Computed values

## Sr$_4$CrFeO$_6$ [C2/m, monoclinic], under uniaxial strain of -1.6% in the [001] direction
r²SCAN results
calculated smallest direct gap: 0.661 eV

## In$_5$Ga$_3$Se$_7$S [P3m1, trigonal], biaxially strained by +1.6% in the (0001) plane
evGW@r2SCAN results
calculated smallest direct gap: 1.374 eV

## rutile TiO2 [P42/mnm]
HSE06 results
calculated smallest direct gap: 3.420 eV
energy difference ΔE with respect to the Pbcn phase: 1.64 meV atom⁻¹
expt.: smallest direct gap 3.2 eV (rutile)

## CaGa$_2$Te$_4$ [P-42m, tetragonal]
HSE06 results
calculated smallest direct gap: 1.415 eV
median energy of optical excitations: 5.114 eV

## Ga$_2$Te$_5$ [Cmc2$_1$, orthorhombic], +1.6% strain along [100], no Poisson relaxation
GW (G₀W₀@r2SCAN) results
calculated smallest direct gap: 1.460 eV
expt.: Ga2Te5 (I4/m): smallest direct gap 1.36 eV (film, optical absorption corrected for scattering)

## Hf$_3$Ti$_2$S$_5$Se$_5$ [Cm, monoclinic], -3% biaxial strain parallel to (010), zero out-of-plane strain
HSE06+D3(BJ) results
calculated smallest direct gap: 0.560 eV

## YNaO$_2$ [P6$_3$/mmc, hexagonal], lattice fixed to that of YAgO$_2$
PBE0 results
calculated smallest direct gap: 4.180 eV

## HfRe$_2$S$_3$Se$_2$Te [Cm, monoclinic]
r2SCAN+rVV10 results
calculated smallest direct gap: 0.955 eV

## ZnGa$_4$As$_4$S [R3m, rhombohedral]
HSE06 results
calculated smallest direct gap: 1.488 eV

## BiPTe$_3$ [R3m, rhombohedral]
optB86b-vdW results
calculated smallest direct gap: 0.350 eV

## C$_{10}$H$_8$Cl$_2$F$_2$N$_2$Pt [P-1, triclinic], at p = 0.5 GPa
HISS results
calculated smallest direct gap: 4.292 eV

## CaInAlSe$_4$ [I-4, tetragonal], biaxially strained by +1% in the (100) plane
HSE06 results
calculated smallest direct gap: 3.315 eV
strain energy E$_s$: 0.625 meV atom⁻¹
half-trace of the in-plane stress tensor (compression negative): 0.359 GPa

## Pb2SeTe [Pmn21]
evGW0@PBEsol results
calculated smallest direct gap: 0.854 eV
expt.: PbSe0.5Te0.5 (alloy, Fm-3m): band gap 0.3 eV (300 K, optical gap)

## S [P3$_2$21, trigonal], under uniaxial strain of +1% in the [0001] direction
HSE06+D3 results
calculated smallest direct gap: 3.539 eV
strain energy E$_s$: 1.034 meV atom⁻¹
σ (uniaxial, tension positive): 1.318 GPa

## Cs$_3$ScF$_6$ [Fm-3m, cubic]
rSCAN results
calculated smallest direct gap: 7.253 eV

## K2PdBr6 [R-3]
HSE06+D3(BJ) results
calculated smallest direct gap: 1.461 eV

## Au$_2$B$_2$S$_2$TeSe [C2, monoclinic]
DD-RSH-CAM+SOC results
calculated smallest direct gap: 1.270 eV

## Cd$_3$HgSSe$_3$ [Pm, monoclinic]
PBEsol results
calculated smallest direct gap: 0.180 eV

## NaAuH$_2$S$_2$ [Pm, monoclinic]
TPSS results
calculated smallest direct gap: 1.286 eV

## SrTaNO$_2$ [P4mm, tetragonal]
HISS+SOC results
calculated smallest direct gap: 3.352 eV
harmonic average of the effective mass of holes over crystal directions: 0.472 m₀
Voigt–Reuss–Hill shear modulus: 95.04 GPa
Young's modulus (Voigt–Reuss–Hill average): 236.3 GPa
C$_{11}$: 392.1 GPa
C$_{12}$: 109.9 GPa
expt.: SrTaNO2 (tetragonal perovskite, I4/mcm): band gap 2.1 eV (powder, diffuse reflectance)

## ScOBr [C2/m]
DD-r2SCANH results
calculated smallest direct gap: 6.081 eV

## pyrochlore La$_2$Sn$_2$O$_7$
evGW0@r2SCAN results
calculated smallest direct gap: 4.892 eV
expt.: band gap 4.5 eV (pyrochlore)

## SrCa$_3$O$_4$ [Pm-3m, cubic]
LDA results
calculated smallest direct gap: 3.212 eV

## NaBaLaBr$_6$ [P3, trigonal], biaxially strained by -1% in the (0001) plane
r²SCAN results
calculated smallest direct gap: 3.606 eV

## C$_6$H$_5$NO$_3$ [P2$_1$/m, monoclinic], at p = 1 GPa
rVV10 results
calculated smallest direct gap: 2.553 eV

## ZnGaAlS$_4$ [I-4, tetragonal], biaxially strained by +2.4% in the (001) plane
HSE06@PBE results
calculated smallest direct gap: 3.838 eV

## Na$_2$H$_{16}$SO$_{12}$ [P-1, triclinic]
LDA results
calculated smallest direct gap: 5.124 eV

## Ca4MgCdP2As2 [Cm], +0.5% biaxial strain in the (001) plane
r2SCANh results
calculated smallest direct gap: 2.250 eV

## GeSeO [P3$_1$, trigonal]
DD-r2SCANH results
calculated smallest direct gap: 3.422 eV

## C$_{20}$F$_{18}$ [C2, monoclinic]
DSH results
calculated smallest direct gap: 6.642 eV

## Pd2Si5GeP4 [P1], -4.5% uniaxial strain along [010]
PBEsol0 results
calculated smallest direct gap: 1.981 eV

## YGaI2Cl2 [P-1], +1% biaxial strain in the (001) plane
PBEsol results
calculated smallest direct gap: 1.696 eV